DFT results

Q: What does HSE06 give for orthorhombic Rb₂NiP₂ (space group Cmcm, #63)?
A: The calculated smallest direct band-gap energy Eg,dir is 2.01 eV.

As measured, AgCrSe2 (R3m) has a smallest direct gap of 0.84 eV (film, 100 nm, optical absorption edge).
Q: What does HSE06 give for rhombohedral silver chromium diselenide (space group R3m, #160)?
A: The calculated smallest direct band-gap energy Eg,dir is 1.93 eV.

Task: estimate the r2SCAN+U result for tetragonal ZnAlCrO₄ (space group P4̄m2, #115).
Answer: calculated smallest direct band-gap energy Eg,dir 3.76 eV

Q: What does HSE06 give for hexagonal Hg₃AsSe₄I (space group P6₃mc, #186)?
A: The calculated smallest direct band-gap energy Eg,dir is 2.09 eV.

Task: estimate the HSE06 result for tetragonal PbPdF₄ (space group I4/mcm, #140).
Answer: calculated smallest direct band-gap energy Eg,dir 3.38 eV

Task: estimate the PBE result for Na3OCl (space group Pm-3m).
Answer: calculated smallest direct band-gap energy Eg,dir 2.06 eV

Task: estimate the r²SCAN result for Li6Dy4S9 (space group R3m) (remark: 4f levels left out).
Answer: calculated smallest direct band-gap energy Eg,dir 2.23 eV

Q: What does HSE06 give for hexagonal NaCaAs (space group P6̄2m, #189)?
A: The calculated smallest direct band-gap energy Eg,dir is 1.59 eV and the crystallographic density Dx is 3.13 g/cm³.

Task: estimate the HSE06 result for cubic Ra₂LuTaO₆ (space group Fm3̄m, #225).
Answer: calculated smallest direct band-gap energy Eg,dir 5.12 eV

Q: What does r2SCAN+U give for orthorhombic vanadium difluoride (space group Pbcn, #60)?
A: The calculated smallest direct band-gap energy Eg,dir is 2.84 eV.

Q: What does HSE06 give for orthorhombic Cs₄CaCdSe₄ (space group I222, #23)?
A: The calculated smallest direct band-gap energy Eg,dir is 3.31 eV.

Q: What does HSE06 give for cubic Zr₃Pt₄Sb₄ (space group P4̄3m, #215)?
A: The calculated smallest direct band-gap energy Eg,dir is 1.69 eV.